Calculated properties

Crystal & Symmetry & System & Method & Remark & Calculated direct band gap [eV] & observed \\
\hline
PbHfO3 & Pm-3m, #221 & in the PbRuO3 lattice & HSEsol & - & 3.350 & unstrained PbHfO3 (perovskite, Pbam): band gap 3.4 eV (optical measurement) \\
demicheleite-(Br) (BiSBr) & Pnma, #62 & biaxially strained by -1% in the (010) plane & r2SCAN+D4 & - & 2.336 & BiSBr (Pnma): smallest direct gap 2.03 eV (film, photothermal deflection spectroscopy) \\
GeSiS2Se2 & C2, #5 & +0.5% axial strain in the [001] direction & LDA & - & 1.627 & - \\
ZnHgSeTe & Pmm2, #25 & biaxially strained by -1% in the (100) plane & PBE+D3 & doubtful: the gap is so narrow that the bands may be crossed or inverted & 0.031 & - \\